Computed values

At the DFT-PBEsol level, tetragonal Ga₂AlN₃ [I4̄m2, No. 119] shows a wavenumber of the lowest-lying optical phonon at the Brillouin zone centre (negative if imaginary) of 172.0 cm-1, a directionally averaged lattice thermal conductivity κL at 300 K of 116.7 W/m-K, a lattice thermal conductivity κ⊥ (normal to c) at 300 K of 133.1 W/m-K and an average lattice thermal conductivity of the isotopically pure crystal at 300 K of 127.7 W/m-K.
According to DFT-PBEsol, β-tin has a bulk resistivity × MFP, basal plane of 7.790 10⁻¹⁶ Ω m² and a bulk resistivity × MFP, c direction of 8.841 10⁻¹⁶ Ω m².
At the PET-OMAD-S (machine-learned potential) level, body-centered cubic molybdenum (at 7.5 GPa) shows an average volume per atom of 15 Å³/atom. When Mo (Im-3m) at ambient pressure is measured, the volume is 15.59 Å³/atom (diffraction).
At the DFT-PBEsol level, hexagonal HfTaN₂ [P6̄m2, No. 187] shows an intrinsic resistivity at 300 K of 21 μΩ-cm.